First-principles data

- NiAs-type manganese selenide, +1% biaxial strain in the (0001) plane: PBE0 calculated min. direct gap 3.134 eV, maximum local spin moment 4.417 μ_B; vs experiment: MnSe (F-43m): band gap 3.4 eV (film)
- NaLaZr2O6 (P4/mmm), on the lattice of NaLaTi2O6: PBEsol mean distance to the closest neighbouring atom 2.078 angstrom, mean bond length between the Zr site and its 6 nearest neighbours 1.951 angstrom
- TaZrHf<sub>2</sub>Se<sub>8</sub> (P2/m, #10), +1% uniaxial strain along [010], other dimensions held: r2SCAN+D3(BJ) mean distance to the closest neighbouring atom 2.640 angstrom, min. Ta–1NN distance 2.609 angstrom, longest Ta bond length in the first coordination shell 2.629 angstrom
- Sr₂HfFeO₆ (No. 225): PBEsol DOS near E<sub>F</sub> (about ±0.2 eV) 0.372 states/eV per atom, spin polarization ratio near the Fermi energy -100 %, arithmetic mean of the Voigt and Reuss shear moduli 108.2 GPa, E<sub>VRH</sub> 272.2 GPa, single-crystal elastic constant C11 369.9 GPa, single-crystal elastic constant C12 96.55 GPa
- Hf3ZrO8 (C2/m), -3% biaxial strain in the (001) plane, other dimensions held: r2SCANh calculated min. direct gap 5.645 eV
- CaCu5-type Ni<sub>5</sub>Y: WC (remark: doubtful: the smearing may have much effect on the result) net magnetization 0.13 μ_B/atom
- InScN<sub>2</sub> (P4/mmm, #123), +3.6% uniaxial strain along [110], other dimensions held: PBE (remark: doubtful: the gap is so narrow that the bands may be crossed or inverted) calculated energy gap 0.13 eV
- PdPtSi<sub>2</sub> (Pmn2<sub>1</sub>, #31), -0.8% biaxial strain in the (001) plane: LDA DOS near E<sub>F</sub> (about ±0.2 eV) 0.231 states/eV per atom, energy relative to the unstrained structure 1.600 meV atom⁻¹, mean in-plane normal stress in the tension-positive convention -2.232 GPa
- Mo<sub>2</sub>S<sub>3</sub>Se (Pmn2<sub>1</sub>, #31): HSE06 calculated min. direct gap 1.702 eV
- Sn<sub>3</sub>Ge<sub>2</sub>Si (P3m1, #156): PET-OMat-S (machine-learned potential) formation enthalpy 0.11 eV atom⁻¹
- Ti<sub>3</sub>HfN<sub>4</sub> (Cmmm, #65): PET-OMAD-S (machine-learned potential) mean atomic volume 9.9 A^3/atom
- Cd2ZnS2Se (Imm2), -1.6% biaxial strain in the (010) plane: PET-OMAD-S (machine-learned potential) energy relative to the unstrained structure 3.733 meV atom⁻¹, mean in-plane normal stress in the tension-positive convention -1.540 GPa
- NiRh<sub>5</sub>Co<sub>10</sub> (Pm, #6): PET-OMat-S (machine-learned potential) (remark: without LO-TO splitting) ω<sub>max</sub>(Γ) 267 1/cm
- zinc-blende gallium nitride (F-43m, #216): GW (G0W0@PBE) calculated energy gap 2.41 eV; vs experiment: band gap 3.3 eV (zincblende, 0 K, direct)
- V<sub>2</sub>CdF<sub>12</sub> (I-42d, #122): r2SCAN net magnetization 0.00 μ_B/atom
- CrVO3 (R-3): PBE net magnetization 0.20 μ_B/atom
- Ge3Si3N8 (Cc), -1% biaxial strain in the (100) plane: HSE06@PBE calculated min. direct gap 4.705 eV
- PbSiPAs (R3m, #160): MACE-MPA-0+D3(BJ) (machine-learned potential) (remark: without LO-TO splitting) ω<sub>max</sub>(Γ) 490 1/cm
- monoclinic cesium dihydrogen phosphate (P2<sub>1</sub>/m, #11), -4.5% uniaxial strain along [001]: PBEsol (remark: doubtful: two programs disagree under PBEsol) softest optical mode frequency at q = 0 (negative if unstable) -397.2 1/cm
- GaB<sub>2</sub>Sb<sub>3</sub> (Cc, #9): RPBE calculated min. direct gap 0.896 eV
- corundum-type gallium oxide, -1% biaxial strain in the (11-20) plane: PET-OMat-S (machine-learned potential) mean atomic volume 10.0 A^3/atom; vs experiment: unstrained Ga2O3 (C2/m): volume 10.44 Å³/atom (273 K, diffraction)
- CoCr<sub>2</sub>TlO<sub>6</sub> (C2/m, #12): PBE+U mean atomic volume 12.3 A^3/atom
- magnesite (magnesium carbonate) (R-3c, #167): PBE ε<sub>s</sub> 7.0; vs experiment: static permittivity 8.1 (291 K, at 200 kHz)
- BiSb<sub>6</sub> (C2/m, #12): MACE-MPA-0 (machine-learned potential) bulk modulus K 32 GPa